Computed values

Hg2GeSe4 [I-4] by HSE06 => computed electronic band gap 1.24 eV [measured: band gap = 1.17 eV (powder, UV-vis diffuse reflectance)]